Calculated properties

Q: What does r2SCAN+rVV10 give for Zn2SnSiSb4 (I-4)?
A: The calculated E_gap is 0.56 eV.

Q: What does HSE06+D3 give for stibnite (S3Sb2)?
A: The calculated E_g^dir is 2.004 eV.
Experiment gives it a smallest direct gap of 1.72 eV (single crystal, optical absorption).

Task: estimate the B1WC result for Cu2LuO2ScTe2 (P4mm, no. 99) (on the lattice of LuScCu2O2Se2).
Answer: calculated E_g^dir 2.683 eV

Q: What does PET-OMat-S (machine-learned potential) give for CdLiNbPt (F-43m, no. 216)?
A: The Voigt–Reuss–Hill shear modulus is 55.15 GPa, the E_Hill is 145.7 GPa, the C11 is 174.1 GPa, the C12 is 115.8 GPa, the C44 is 84.40 GPa and the ν_VRH is 0.321.

Q: What does MS2 give for CaInMgSc (F-43m, no. 216)?
A: The DOS within ~0.2 eV of E_F is 0.609 states/eV per atom and the mean magnitude of the group velocity on the Fermi surface is 3.259 10⁵ m/s.

Q: What does r²SCAN give for Ag2AuSn2 (P3m1, no. 156) (on the lattice of Pd2AuSn2)?
A: The ρλ along the c-axis is 17.78 10⁻¹⁶ Ω m².

Task: estimate the r²SCAN result for C15 TaV2.
Answer: DOS within ~0.2 eV of E_F 1.596 states/eV per atom, Voigt–Reuss–Hill shear modulus 33.83 GPa, E_Hill 96.26 GPa, C11 267.1 GPa, C12 178.1 GPa and C44 28.12 GPa
Measurements on it find a shear modulus of 47.8 GPa (10 K, resonant ultrasound spectroscopy). Measurements on TaV2 (alloy, Im-3m) find a Young's modulus of 143.8 GPa (295 K, resonant ultrasound spectroscopy).

Task: estimate the r2SCAN+rVV10 result for GaLiPt (P6_3/mmc, no. 194).
Answer: DOS within ~0.2 eV of E_F 0.296 states/eV per atom

Task: estimate the N12 result for Al3RuZr2 (R-3m, no. 166).
Answer: mean atomic volume 16.9 Å³/atom

Q: What does GGA-PBEsol give for KScS2 (P-3m1)?
A: The calculated E_gap is 1.66 eV.

Q: What does LDA give for Ag2SnSb (R-3m)?
A: The DOS within ~0.2 eV of E_F is 0.377 states/eV per atom and the mean magnitude of the group velocity on the Fermi surface is 10.37 10⁵ m/s.

Task: estimate the GGA-PBEsol result for Ge6S5Te (C2/m, no. 12).
Answer: calculated E_gap 0.00 eV

Q: What does r²SCAN give for ordered AlP0.2As0.8 (R3m, no. 160)?
A: The calculated E_g^dir is 2.597 eV.

Q: What does GFN1-xTB (tight binding) give for ordered Sn0.25Ge0.625Si0.125 (P3m1, no. 156) (-1.5% uniaxial strain along [0001])?
A: The mean atomic volume is 25.8 Å³/atom.

Task: estimate the SG4 result for AlGaS2Se (Cm, no. 8) (+0.5% biaxial strain in the (100) plane).
Answer: frequency of the lowest Γ-point optical mode (negative values denote imaginary frequencies) 81.38 1/cm, ⟨ε_∞⟩ 6.081 and directionally averaged long-wavelength refractive index 2.466

Task: estimate the r²SCAN result for Al2BaSe2Te2 (Pnc2, no. 30) (remark: without LO-TO splitting).
Answer: ω_max(Γ) 406 1/cm

Task: estimate the GGA-PBEsol result for H2Mg (Fm-3m, no. 225).
Answer: DOS within ~0.2 eV of E_F 0.085 states/eV per atom, Voigt–Reuss–Hill shear modulus 21.30 GPa, E_Hill 57.30 GPa, energy relative to the rutile phase 90.04 meV per atom, ν_VRH 0.345 and v_L (polycrystal) 7.361 km s⁻¹

Q: What does r²SCAN give for wurtzite TeZn (P6_3mc, no. 186)?
A: The mean atomic volume is 28.6 Å³/atom.
As measured, TeZn (P63mc) has a volume of 27.59 Å³/atom (diffraction).

Q: What does LDA give for HfSi7 (Fm-3m)?
A: The mean atomic volume is 14.6 Å³/atom.

Task: estimate the HSE result for C4NbTaV2 (Pmmm, no. 47).
Answer: calculated E_gap 0.00 eV

Task: estimate the AM05 result for CsInS2 (R-3m, no. 166) (remark: doubtful).
Answer: directional harmonic mean hole mass ⟨1/m_h*⟩⁻¹ 0.621 m_0

Task: estimate the CHGNet 0.3.0 (machine-learned potential) result for Zr3MnO (Pm-3m) (-2% uniaxial strain along [110]) (remark: without LO-TO splitting).
Answer: ω_max(Γ) 476 1/cm

Task: estimate the SG4 result for rhombohedral LaAlO3 (R-3c) (remark: without LO-TO splitting).
Answer: ω_max(Γ) 756 1/cm

Q: What does PET-MAD-S 1.6 (machine-learned potential) give for Pd2Ta (Immm, no. 71) (remark: doubtful: it relaxed to a cell whose proportions differ from the given one's by over 8%)?
A: The mean atomic volume is 15.6 Å³/atom.
In the lab, it shows a volume of 15.36 Å³/atom (diffraction).

Q: What does HSE give for ordered Mg0.4Cd0.6Se (R-3m, no. 166) (+5.4% shear strain between [1-100] and [11-20])?
A: The frequency of the lowest Γ-point optical mode (negative values denote imaginary frequencies) is 31.44 1/cm.

Task: estimate the GGA-PBEsol result for Br2CsF4GeRb (I-4m2, no. 119).
Answer: polycrystalline transverse sound velocity 1.071 km s⁻¹ and Debye temperature from elastic wave velocities 120.1 K

Q: What does HSE give for CoPd4Ru3Si4 (I-42m, no. 121) (remark: doubtful)?
A: The ΔE_f is -0.51 eV per atom.

Task: estimate the PET-OMAD-S (machine-learned potential) result for MoRhPt (I4mm).
Answer: ΔE_f -0.27 eV per atom

Task: estimate the SevenNet-0 (machine-learned potential) result for Cu2NbNi (Pmmn, no. 59) (remark: doubtful: it relaxed to a cell whose proportions differ from the given one's by over 8%).
Answer: frequency of the lowest Γ-point optical mode (negative values denote imaginary frequencies) 72.00 1/cm

Q: What does r²SCAN give for BeCd3S2Se2 (R3m)?
A: The ΔE_f is -0.79 eV per atom.

Task: estimate the HSE result for C3Ge2Si6Sn (Fmm2, no. 42).
Answer: ΔE_f 0.39 eV per atom

Q: What does PBEsol+DMFT give for AlMn2 (I4/mcm, no. 140) (remark: not the ground state)?
A: The highest long-lived on-site d-electron moment in the paramagnetic (PM) phase is 0.739 μB, the largest instantaneous d-shell magnetic moment is 2.148 μB and the quasiparticle mass renormalization is 1.862.